First-principles data

Ge$_2$V$_2$Te$_5$ (P$\bar{3}$m1); rVV10; cell length a: 4.124 Å; unit-cell parameter c: 16.61 Å; theoretical density: 6.007 g/cm3; ⟨d$_{NN}$⟩: 2.867 Å; minimum first-shell distance around V: 2.744 Å; d$_{max}$ from V to its first coordination shell: 2.936 Å
BeFeNi$_2$ (P4/mmm), +2.25% equibiaxial strain in (001); PBE; cell length a: 2.584 Å; unit-cell parameter c: 6.153 Å; theoretical density: 7.367 g/cm3; ⟨d$_{NN}$⟩: 2.329 Å; minimum first-shell distance around Fe: 2.521 Å; d$_{max}$ from Fe to its first coordination shell: 2.584 Å
GeBi$_2$Te$_4$ (I$\bar{4}$m2); PBE; cell length a: 6.231 Å; unit-cell parameter c: 12.27 Å; theoretical density: 6.978 g/cm3; ⟨d$_{NN}$⟩: 3.056 Å; vs experiment: GeBi2Te4 (trigonal, R-3m): density 7.512 g/cm³ (calculated from X-ray cell)
half-Heusler LiMgAs; PBE; cell length a: 6.204 Å; theoretical density: 2.953 g/cm3; ⟨d$_{NN}$⟩: 2.686 Å; minimum first-shell distance around Li: 2.686 Å; d$_{max}$ from Li to its first coordination shell: 2.686 Å; vs experiment: a = 6.19 Å (experimental value quoted from Pearson's Handbook)
HfSnSe4 (P-3m1), at 3 GPa; PBE+D3(BJ); cell length a: 3.719 Å; unit-cell parameter c: 11.64 Å; theoretical density: 7.302 g/cm3; ⟨d$_{NN}$⟩: 2.673 Å; minimum first-shell distance around Hf: 2.662 Å; d$_{max}$ from Hf to its first coordination shell: 2.662 Å
Zn2GeSiN4 (P21), +1.5% biaxial strain in the (001) plane; PBEsol; cell length a: 5.425 Å; unit-cell edge length b: 5.179 Å; unit-cell parameter c: 6.266 Å; theoretical density: 5.424 g/cm3; ⟨d$_{NN}$⟩: 1.850 Å; minimum first-shell distance around Ge: 1.851 Å
ErNi₃Ga₂ (P6̄2m); PBE; cell length a: 8.734 Å; unit-cell parameter c: 4.064 Å
HfTiO$_4$ (I$\bar{4}$m2), under 6 GPa pressure; PBEsol; cell length a: 3.855 Å; unit-cell parameter c: 9.839 Å; theoretical density: 6.594 g/cm3; ⟨d$_{NN}$⟩: 1.959 Å; minimum first-shell distance around Ti: 1.949 Å; d$_{max}$ from Ti to its first coordination shell: 1.958 Å; vs experiment: HfTiO4 (Pbcn) at ambient pressure: density 7.21 g/cm³
double perovskite Ba$_2$CaTeO$_6$, under 3 GPa pressure; PBEsol; cell length a: 8.329 Å; theoretical density: 6.189 g/cm3; ⟨d$_{NN}$⟩: 2.164 Å; minimum first-shell distance around Ca: 2.234 Å; d$_{max}$ from Ca to its first coordination shell: 2.234 Å; dilatation ΔV/V: -2.402 %; vs experiment: Ba2CaTeO6 (cubic double perovskite (elpasolite type), Fm-3m) at ambient pressure: a = 8.354 Å (single crystal, 293 K, single-crystal X-ray diffraction); Ba2CaTeO6 (perovskite-type, Fm-3m) at ambient pressure: density 6.04 g/cm³ (X-ray density)
Re$_4$S$_5$Se$_3$ (Pm), -1.5% equibiaxial strain in (001); PBE+D3(BJ); cell length a: 5.664 Å; unit-cell edge length b: 3.006 Å; unit-cell parameter c: 12.66 Å; theoretical density: 8.796 g/cm3; ⟨d$_{NN}$⟩: 2.414 Å; minimum first-shell distance around Re: 2.361 Å
ZnC2Se2 (Pc), +1.2% biaxial strain in the (010) plane; PBEsol; cell length a: 5.293 Å; unit-cell edge length b: 4.370 Å; unit-cell parameter c: 6.923 Å; theoretical density: 5.369 g/cm3; ⟨d$_{NN}$⟩: 1.813 Å; minimum first-shell distance around Zn: 2.116 Å
ε-Cu$_3$Sn (Pmmn); LDA; cell length a: 4.208 Å; unit-cell edge length b: 5.386 Å; unit-cell parameter c: 4.734 Å; theoretical density: 9.574 g/cm3; ⟨d$_{NN}$⟩: 2.566 Å; minimum first-shell distance around Cu: 2.533 Å; vs experiment: a = 4.32, b = 5.49, c = 4.74 Å (diffraction, on the paper's own axes), density 8.9 g/cm³ (orthorhombic Cu3Ti type)
W3Re (P2/m), -1% biaxial strain in the (001) plane; PBEsol; cell length a: 2.693 Å; unit-cell edge length b: 4.391 Å; unit-cell parameter c: 5.237 Å; theoretical density: 20.09 g/cm3; ⟨d$_{NN}$⟩: 2.693 Å; minimum first-shell distance around W: 2.693 Å
WTi$_3$Si$_4$ (Pmm2), +0.5% equibiaxial strain in (010); PBEsol; cell length a: 2.987 Å; unit-cell edge length b: 8.094 Å; unit-cell parameter c: 4.838 Å; theoretical density: 6.244 g/cm3; ⟨d$_{NN}$⟩: 2.609 Å; minimum first-shell distance around Si: 2.591 Å
InGaO$_3$ (I4/mcm), under 5 GPa pressure; PBEsol; cell length a: 5.359 Å; unit-cell parameter c: 7.317 Å; theoretical density: 7.351 g/cm3; ⟨d$_{NN}$⟩: 1.975 Å; minimum first-shell distance around In: 2.223 Å; d$_{max}$ from In to its first coordination shell: 2.223 Å
GeSi$_3$O$_8$ (P321); PBEsol; cell length a: 5.067 Å; unit-cell parameter c: 17.62 Å; theoretical density: 2.415 g/cm3; ⟨d$_{NN}$⟩: 1.636 Å; minimum first-shell distance around O: 1.619 Å